Computed values

Formula; Symmetry; System; Method; Remark; Result; measured
ordered PbMg0.5Cd0.5SnSe3; C2; -1.5% equibiaxial strain in (010); PET-OMat-S (machine-learned potential); -; "E_strained − E_unstrained 3.130 meV per atom; ⟨σ_∥⟩ (tension positive) -1.263 GPa"; -
gold tantalum telluride Au3TaTe4; P-42m; -1% equibiaxial strain in (001); optB88-vdW; -; density of states within about 0.2 eV of the Fermi energy 0.096 states/eV per atom; -
Mg3Cd2Zn3O8; Cm; at 6 GPa; GGA-PBEsol; -; m_e* 0.21 m₀; -
Ce-Zn-In compound CeZnIn; P63/mmc; -; mBEEF; -; total magnetic moment per atom 0.5 Bohr magnetons per atom; -
vanadium ruthenium nickel silicide VRuNiSi3; R3m; -; PET-OMat-S (machine-learned potential); -; "Hill-averaged shear modulus G_H 47.66 GPa; polycrystalline Young's modulus (Hill) 130.8 GPa; elastic modulus C11 212.6 GPa; elastic modulus C12 141.3 GPa; elastic modulus C13 142.6 GPa; elastic modulus C33 271.7 GPa"; -
Ag1 Al1 Br3 I1; P1; -; HSE06 hybrid DFT; -; m_e* 0.39 m₀; -
C14H12F12I2N2; P-1; at a pressure of 2 GPa; DFT-LDA; doubtful; hole eff. mass (directional harmonic avg.) 2.664 m₀; -
Nb-W-V compound NbW4V5; P4/mmm; -; r2SCAN meta-GGA; doubtful; density of states within about 0.2 eV of the Fermi energy 0.986 states/eV per atom; -
Ag2 Be1 S4 Si1; C2; C2 ordering; GGA-PBEsol; -; volume 19 Å³/atom; -
Ta-Cr-Rh compound Ta3Cr2Rh; P4/mmm; -; SevenNet-l3i5 (machine-learned potential); -; bulk elastic modulus 218 GPa; -
Cr-Fe compound Cr3Fe; Pm-3n; -; GGA-PBEsol; doubtful; "theoretical density 8.071 g/cm^3; average nearest-neighbour interatomic distance 2.282 Å; lattice constant a 4.434 Å; avg. NN distance at the Fe site (12 neighbors) 2.479 Å"; -
Cr3GaHfSe8; R3m; spins up-up-down; MGGAC; -; total magnetic moment per atom 0.2 Bohr magnetons per atom; -
Cs2 F5 K1 O1 Sn1; I4mm; -0.8% [110] uniaxial strain; CHGNet 0.3.0+D3(BJ) (machine-learned potential); -; "E_strained − E_unstrained 0.249 meV per atom; uniaxial stress (+ tensile, − compressive) -0.499 GPa"; -
Pt1 S4 Te4 Ti3; P2/m; -; r2SCAN+rVV10; -; density of states within about 0.4 eV of the Fermi energy 0.422 states/eV per atom; -
Y4SnTe4; C2/m; -; mBEEF; -; theoretical band gap E_g 0.0 eV; -
Ta-Ni compound TaNi3; Pmmn; +2% [100] uniaxial strain; SevenNet-l3i5 (machine-learned potential); -; volume 12 Å³/atom; unstrained TaNi3 (Pmmn): volume = 12.22 Å³/atom (diffraction)
Sr2YVO6; P21/c; at 8 GPa; r2SCAN meta-GGA; -; "lattice constant a 5.640 Å; b 5.630 Å; length of lattice vector c 9.721 Å; theoretical density 5.407 g/cm^3; average nearest-neighbour interatomic distance 2.024 Å; avg. NN distance at the V site (6 neighbors) 1.868 Å"; -
Al1 As1 Cd1 Te1; R3m; keeping the CdAlSbTe lattice; GGA-PBEsol; -; "Hill-averaged shear modulus G_H 21.46 GPa; polycrystalline Young's modulus (Hill) 51.69 GPa; elastic modulus C11 56.04 GPa; elastic modulus C12 12.95 GPa; elastic modulus C13 12.99 GPa; elastic modulus C33 74.42 GPa"; -
Cr4NiGaC2; P-6m2; -; GGA-PBEsol; -; ΔH_f -0.1 eV per atom; -
ordered In2.5Ga0.5N2Sb; Pmm2; -; r2SCAN meta-GGA; -; ΔH_f -0.1 eV per atom; -
strontium iridium platinum oxide Sr2IrPtO6; P-3m1; -; MACE-MPA-0 (machine-learned potential); -; "elastic modulus C11 136.3 GPa; elastic modulus C12 59.08 GPa; elastic modulus C13 46.89 GPa; elastic modulus C33 166.3 GPa; elastic modulus C44 -22.10 GPa"; -
tetragonal zircon BiVO4; I41/amd; -1.6% equibiaxial strain in (100); GGA-PBEsol; -; volume 14 Å³/atom; unstrained BiVO4 (I41/amd): volume = 14.63 Å³/atom (diffraction)
Cl2 Cs2 F4 Hf1; C2/m; -; DFT-LDA; -; volume 22 Å³/atom; -
Y2PN2; I4/mmm; -; HSE06 hybrid DFT; -; theoretical band gap E_g 0.0 eV; -